First-principles data

Within PBE, orthorhombic Mo10Ge3Si3 (Fmm2, orthorhombic) (-2.4% uniaxial strain along [100]) is found to have a mean atomic volume of 14.6 Å3/atom.
Within GFN1-xTB (tight binding), trigonal GeSiC2 (P3m1, trigonal) is found to have a mean atomic volume of 11.8 Å3/atom.
chalcopyrite MgSiP2 (-1.6% uniaxial strain along [001]) was studied in PBEsol, where its mean atomic volume equals 20.6 Å3/atom. Experiment gives unstrained MgSiP2 (I-42d) a volume of 20.65 Å³/atom (diffraction).
AlB2-type CrB2 was studied in PET-OMat-S (machine-learned potential) (remark: not the ground state), where its mean atomic volume equals 7.6 Å3/atom. In the lab, it shows a volume of 7.82 Å³/atom (diffraction).
Within MACE-MPA-0+D3(BJ) (machine-learned potential), rhombohedral CuNbO3 (R-3c, rhombohedral) is found to have a mean atomic volume of 11.4 Å3/atom. Measurements on CuNbO3 (C2/m) find a volume of 13.54 Å³/atom (diffraction).
ZrSi5C2Ge4 (Cm) was studied in PET-OMat-S (machine-learned potential), where its mean atomic volume equals 18.6 Å3/atom.
Within LDA, cubic AgCu2Sb (F-43m, cubic) is found to have a mean atomic volume of 15.7 Å3/atom.
monoclinic ZnC2Se2 (Pc, monoclinic) was studied in LDA, where its mean atomic volume equals 14.8 Å3/atom.
TiSiC2 (P63mc) was studied in PBE, where its mean atomic volume equals 11.8 Å3/atom.
Within PBE, orthorhombic InBSbAs (Pmm2, orthorhombic) is found to have a mean atomic volume of 23.6 Å3/atom.
Within GFN1-xTB (tight binding), trigonal GeSi3 (P3m1, trigonal) is found to have a mean atomic volume of 22.5 Å3/atom.
tetragonal Sr2HfTiO6 (P4/mmm, tetragonal) (at 2.5 GPa) was studied in MACE-MPA-0 (machine-learned potential), where its mean atomic volume equals 13.1 Å3/atom.
orthorhombic InB7P8 (Pmm2, orthorhombic) was studied in r2SCAN+D3(BJ), where its mean atomic volume equals 17.6 Å3/atom.
Ti2TaNbN4 (P2/m) (at 4 GPa) was studied in PBE, where its mean atomic volume equals 10.1 Å3/atom.
Within PBEsol, NiCo2S4 (Fd-3m) is found to have a mean atomic volume of 13.9 Å3/atom.
Within r2SCAN, B5P3As2 (R3m) (+1% biaxial strain in the (0001) plane) is found to have a mean atomic volume of 12.7 Å3/atom.
Within revPBE, orthorhombic Al3PAs2 (Imm2, orthorhombic) is found to have a mean atomic volume of 23.2 Å3/atom.
In3GaBr3 (Pm-3m) was studied in PET-OMat-S (machine-learned potential), where its mean atomic volume equals 30.8 Å3/atom.
Within PBE, orthorhombic MnSiO4 (Cmmm, orthorhombic) is found to have a mean atomic volume of 8.8 Å3/atom.
Within PET-OMAD-S (machine-learned potential), C15 ScAl2 (at 5 GPa) is found to have a mean atomic volume of 16.8 Å3/atom.
hexagonal SiO2 (P6_222, hexagonal) (-0.75% uniaxial strain along [1-100]) was studied in r2SCAN+D3(BJ), where its mean atomic volume equals 13.6 Å3/atom. Experimentally, unstrained SiO2 (P6222) has a volume of 13.23 Å³/atom (diffraction).
Ag was studied in PBE, where its mean atomic volume equals 17.8 Å3/atom. In the lab, Ag (Fm-3m) shows a volume of 17.05 Å³/atom (293 K, diffraction).
Within PBE+D3(BJ), trigonal In3GaTe2Se2 (P3m1, trigonal) (-0.5% biaxial strain in the (0001) plane) is found to have a mean atomic volume of 30.8 Å3/atom.
Within PBE, orthorhombic DyZrV2Ga2 (Amm2, orthorhombic) is found to have a mean atomic volume of 18.1 Å3/atom.